monoclinic Cu4Zr2Te5S [No. 8] by PET-OMAD-S (machine-learned potential) -> volume 23.4 Å³/atom
NbW4Mo [C2/m], (100) surface, 15.5 Å film by GGA-PBEsol -> work function 4.34 eV
tetragonal PtNi4Cu4 [No. 139], (100) facet, d_slab = 7.6 Å by GGA-PBEsol -> average nearest-neighbor distance ⟨d_NN⟩ 2.443 Å, extent of the slab's atomic coordinates along the surface normal 6.130 Å, minimum interatomic distance 2.425 Å
hexagonal Mg2FeGa3 [No. 194] by PBEsol+SOC -> net spin moment 0.15 μB per atom
monoclinic FePt2Ni6 [No. 12], (001) facet, d_slab = 21.6 Å by r²SCAN -> D(E) averaged from about 0.2 eV below to about 0.2 eV above E_F 0.893 states/eV per atom, spin polarisation in the vicinity of the Fermi level -66.95 %, maximum spin magnetic moment on a single atom 3.202 μB
orthorhombic silver gallium diselenide by HSE -> theoretical electronic band gap 1.51 eV [experiment: AgGaSe2 (Pna21): band gap = 1.83 eV (nanostructure, UV-vis absorption edge extrapolation)]
Sn2S3 [P21/m], sheet, 1 layer by r2SCAN+rVV10 -> enthalpy of formation -0.44 eV/atom
ScNbCo4 [F-43m], neutral Nb-on-Sc antisite, 24-atom cell by DFT-LDA -> D(E) averaged from about 0.4 eV below to about 0.4 eV above E_F 1.407 states/eV per atom, net spin magnetic moment per cell 0.001 μB, maximum spin magnetic moment on a single atom 0.000 μB
trigonal ScPd2In2 [No. 164], (0001) facet, d_slab = 16.4 Å by PBEsol+DMFT -> maximum long-time d-shell magnetic moment in the paramagnetic phase 0.012 μB, largest instantaneous d-electron local moment 0.723 μB, quasiparticle mass renormalisation 1.003
orthorhombic Ta4Nb2MoWCo4 [No. 38] by optPBE-vdW (remark: doubtful: it includes the strain energy of another functional's geometry) -> alloy formation enthalpy from the Fmm2 parent compounds Ta2NbMoCo2 and Ta2NbWCo2 -0.246 meV atom⁻¹
tetragonal ZrTaIr2 [No. 123], neutral Zr-on-Ta antisite defect, 32-atom simulation cell by GGA-PBEsol -> D(E) averaged from about 0.4 eV below to about 0.4 eV above E_F 0.773 states/eV per atom
monoclinic ordered W0.25Mo0.75 [No. 10] by r²SCAN -> D(E) averaged from about 0.4 eV below to about 0.4 eV above E_F 0.570 states/eV per atom